According to r²SCANh, SrMnO3 (Pm-3m) has a band gap by r2SCANh of 1.65 eV and an excess of the least direct gap over the band gap by r2SCANh of 0.00 eV. Experimentally, SrMnO3 (4H hexagonal perovskite, P63/mmc) has a band gap of 2.5 eV (film, UV-Vis transmission).
According to r2SCAN meta-GGA, Ti2Rh6B (Fm-3m, cubic) has an energy of formation of -0.73 eV/atom.